First-principles data

With CHGNet 0.3.0 (machine-learned potential), we obtain for a 2D sheet of germanium diselenide (GeSe2) (+0.8% biaxial strain in its plane) an E_strained − E_unstrained of 0.591 meV per atom and an avg. in-plane σ2D (tension > 0) of 0.280 N/m.

Calculations on trigonal GeSc4Te7 (space group P-3m1, no. 164) with PBE yield a harmonic average of the effective mass of holes over crystal directions of 0.387 m0.

Calculations on willemite-II silicon nitride (at 4 GPa) with PBEsol (remark: without LO-TO splitting) yield a maximum zone-center phonon frequency (no LO-TO splitting) of 940 1/cm. In the lab, Si3N4 (P63/m) at ambient pressure shows a highest zone-centre phonon of 1047 cm⁻¹ (Raman).

With rev-vdW-DF2, we obtain for hexagonal TiMo2ReS8 (space group P-6m2, no. 187) (+1.5% shear strain between [11-20] and [1-100]) (remark: doubtful) a DOS near EF (about ±0.4 eV) of 0.302 states/eV per atom.

With PET-OMAD-S (machine-learned potential), we obtain for monoclinic RuRh (space group C2, no. 5) (+1% biaxial strain in the (010) plane) an E_strained − E_unstrained of 5.019 meV per atom and a direction-averaged in-plane stress σip (positive for tension) of 5.907 GPa.

Calculations on Ge4S2SeTe (space group Pm) (+2% biaxial strain in the (001) plane) with GLLB-SC yield a computed bandgap of 1.39 eV.

With PBE, we obtain for tetragonal TiHfCN (space group P4/mmm, no. 123) (+2.25% biaxial strain in the (001) plane) a softest optical mode frequency at q = 0 (negative if unstable) of 208.6 1/cm.

Calculations on CsH (space group Pm-3m) with PBE+D3(BJ) yield an incompressibility of 14 GPa. In experiments on it, the bulk modulus is 14.2 GPa (8-coordinate, high-pressure phase).

Calculations on tetragonal CaPbTi2O6 (space group P4mm, no. 99) (+2.4% uniaxial strain along [110], other dimensions held) with PBEsol yield a harmonic average of the effective mass of holes over crystal directions of 0.882 m0, an E_strained − E_unstrained of 5.633 meV per atom and a uniaxial stress (+ tensile, − compressive) of 6.555 GPa.

Calculations on rhombohedral Pb3Sn2S2Se3 (space group R3m, no. 160) (+1.5% biaxial strain in the (001) plane) with PBEsol yield a c-axis length of 50.71 Å, a density of 7.194 g/cm³, a mean distance to the closest neighbouring atom of 2.967 Å, a minimum first-shell distance around S of 2.889 Å, a maximum distance from S to its first-shell neighbors of 2.988 Å and a lattice strain perpendicular to the (001) planes of -1.688 %.

With PBE, we obtain for a 2D sheet of carbon (C) (+0.5% uniaxial strain in its plane, at right angles to a shortest lattice vector) an E_vac − EF of 4.27 eV.

Calculations on monoclinic Ga3AsSb2 (space group Cc, no. 9) (Cc order) with PBEsol yield a total energy with respect to the Imm2-ordered phase of -2.058 meV per atom.

Calculations on tetragonal LiMg6MnO8 (space group P4/mmm, no. 123) (+2% biaxial strain in the (100) plane, other dimensions held) with PBEsol yield a magnetic moment per atom of 0.25 μB/atom.

With rev-vdW-DF2, we obtain for trigonal ordered TiS1.5Se0.5 (space group P3m1, no. 156) a density of 3.763 g/cm³, a mean distance to the closest neighbouring atom of 2.441 Å, a lattice constant a of 3.417 Å, a c-axis length of 11.82 Å and an average nearest-neighbor distance at the 6-coordinate Ti site of 2.455 Å.

Calculations on tetragonal ordered CoGa0.5Al0.5 (space group P4/mmm, no. 123) (+2% uniaxial strain along [110]) with PBE yield an average volume per atom of 11.9 Å3/atom.

Calculations on monoclinic Ti2PtNiSi4 (space group Pm, no. 6) (-1% biaxial strain in the (001) plane) with PET-OMat-S (machine-learned potential) yield an E_strained − E_unstrained of 1.885 meV per atom and a direction-averaged in-plane stress σip (positive for tension) of -2.010 GPa.